Calculated properties

- Ba2BiF (P2_1/c, monoclinic): r²SCAN enthalpy of formation -2.25 eV/atom
- Cs2BiInI6 (Fm-3m, cubic): r2SCAN+rVV10 cell volume per atom 48.0 A^3/atom
- ordered CuTe0.5S1.5 (Cm, monoclinic), compare: mixture: PBEsol against the same mixture ΔE vs. competing-phase mixture (PBEsol) 55 meV atom⁻¹
- TbAgO2 (R-3m): r²SCAN (remark: 4f moments left out) net spin moment 0.00 μB per atom
- bismuthinite (Bi2S3) (Pnma, orthorhombic): r2SCAN+D4 calculated Eg 1.67 eV; vs lab value: band gap = 1.3 eV (direct)
- SrCa2SnS4 (R-3m): r²SCAN enthalpy of formation -1.91 eV/atom
- CsOH (Cmc21): r²SCAN net spin moment 0.00 μB per atom
- Ba2AlUO6 (Fm-3m, cubic): HSE06 enthalpy of formation -3.29 eV/atom
- LiCo2RhO6 (R3, rhombohedral): r²SCAN cell volume per atom 9.0 A^3/atom
- HgCdAl4O8 (F-43m, cubic): r²SCAN cell volume per atom 10.7 A^3/atom
- RbPdAuCl4 (P4/mmm, tetragonal): r²SCAN max. atomic moment 0.66 Bohr magnetons, spontaneous magnetization 0.00 T, magnitude of the spin polarisation P at the Fermi energy 0.0 %, energy of the lowest non-ferromagnetic order relative to the ferromagnetic state -14 meV per magnetic atom
- Mn2Mo3O8 (R3m, rhombohedral): r2SCAN+U density ρ 5.63 g/cm3; vs lab value: Mn2Mo3O8 (P63mc): density = 5.75 g/cm³ (pycnometry)
- α-YSF: r²SCAN G-modulus 61 GPa, modulus of elasticity 155 GPa
- AlTeI7 (Pc, monoclinic): r2SCAN+D4 cell volume per atom 46.5 A^3/atom; vs lab value: volume = 45.50 Å³/atom (diffraction)
- InOF (Fddd, orthorhombic): HSE06 net spin moment 0.00 μB per atom
- KPrSiS4 (P2_1, monoclinic): HSE06 (remark: 4f levels left out) calculated Eg 3.61 eV